{"formula": "Ag2TeS3", "sg": "Cc", "xc": "DFT-r2SCAN", "atomic volume [Å³ per atom]": 23.7, "experimental value": "volume 22.90 Å³/atom (diffraction)"}
{"formula": "Mg3Al4Mo(HPO4)4(PO4)4·8H2O", "sg": "P1", "xc": "PBE0", "atomic volume [Å³ per atom]": 10.6}
{"formula": "Sc3GeS2", "sg": "Immm", "xc": "DFT-r2SCAN", "atomic volume [Å³ per atom]": 18.8}
{"formula": "β-ZnB4O7", "xc": "DFT-HSE06", "atomic volume [Å³ per atom]": 7.5}
{"formula": "β-SrCN2", "sg": "R-3m", "xc": "r2SCAN+rVV10", "atomic volume [Å³ per atom]": 17.0, "experimental value": "volume 17.12 Å³/atom (293 K, diffraction)"}
{"formula": "ZrTiAl", "sg": "P63/mmc", "xc": "DFT-r2SCAN", "atomic volume [Å³ per atom]": 18.6}
{"formula": "Pd2B", "sg": "Pnnm", "xc": "DFT-PBEsol", "atomic volume [Å³ per atom]": 12.4, "experimental value": "volume 12.47 Å³/atom (diffraction)"}
{"formula": "Lu16Cu15FeO48", "sg": "P1", "xc": "r2SCAN+U", "atomic volume [Å³ per atom]": 10.8}